α-quartz SiO₂ [P3₁21] ((0001) plane strained biaxially by +2%, remaining dimensions unchanged) was studied in PET-OMat-S+D3(BJ) (machine-learned potential) (remark: without LO-TO splitting), where its highest zone-center phonon equals 1130 cm⁻¹. In the lab, unstrained SiO2 (P3221) shows a highest zone-centre phonon of 1157 cm⁻¹ (1.5 K, infrared reflectivity fit). SrCaTi2O6 [I-42m] (-3% biaxial strain in the (001) plane) was studied in optB88-vdW (remark: doubtful), where its electron effective mass equals 0.95 electron masses. Ag3 Ca2 Ga3 [Pm] (biaxially strained by -3% in the (010) plane) was studied in PBE, where its lattice constant a equals 5.760 Å, its lattice constant b equals 4.594 Å, its lattice constant c equals 6.892 Å, its density equals 6.135 g/cm³, its mean distance to the nearest neighbour equals 2.823 Å and its shortest distance from Ca to its first shell of neighbours equals 3.055 Å. Mo1 S8 Sn3 [R3̄m] was studied in PBE (remark: not the ground state; doubtful), where its largest spin moment on one atom equals 1.028 μB. Within PBEsol, As4 Hg2 In1 V1 [I4̄] (cell parameters taken from Cd₂InVAs₄) is found to have a calculated band gap of 0.00 eV. Within PBE, CaF2 [Fm-3m] (+2% biaxial strain in the (001) plane, other dimensions held) is found to have a mean in-plane stress, positive in tension of 3.562 GPa. C4 Hf3 W3 Zr2 [P3m1] (biaxially strained by +1.2% in the (0001) plane) was studied in PBEsol, where its strain normal to the (0001) plane equals -0.804 %. SnGe3O8 [Cmmm] was studied in PBE, where its lowest optical phonon at the zone centre (negative if imaginary) equals 133.1 cm⁻¹. S1 Se1 Zr1 [P6̄m2] (cell parameters taken from WSSe) was studied in optB88-vdW, where its density of states within about 0.2 eV of the Fermi level equals 0.495 states/eV per atom. Bi3 Ni4 Sb1 [P6̄m2] (-3% [11̄00] uniaxial strain) was studied in PBEsol, where its density of states within about 0.2 eV of the Fermi level equals 0.599 states/eV per atom, its energy relative to the unstrained cell equals 5.205 meV/atom and its uniaxial stress, positive in tension equals -3.011 GPa. Within PBE, Ge1 Mg1 O3 [C2/m] (biaxially strained by -3% in the (001) plane) (remark: doubtful) is found to have a hole mass (harmonic mean over directions) of 4.038 m_e. ErNi6Ge4Si2 [P6/mmm] was studied in PBE, where its lattice constant a equals 5.094 Å and its lattice constant c equals 7.805 Å. C1 Cr2 N1 [P4/mmm] was studied in PBE, where its lattice constant a equals 2.903 Å, its lattice constant c equals 4.111 Å, its density equals 6.231 g/cm³ and its mean distance to the nearest neighbour equals 2.053 Å. Within r2SCAN+D3(BJ)-ATM, a two-dimensional crystal of S1 Se1 Sn1 is found to have an electron affinity of 5.27 eV. ordered Hf₀.₅Zr₀.₅O₂ [P4̄m2] (+2% [110] uniaxial strain) was studied in GW (G₀W₀@PBE), where its calculated smallest direct gap equals 5.797 eV. Al2 In2 N3 P1 [Pmm2] (-1.5% [100] uniaxial strain) was studied in PET-OMAD-S (machine-learned potential), where its energy relative to the unstrained cell equals 1.626 meV/atom and its uniaxial stress, positive in tension equals -2.474 GPa.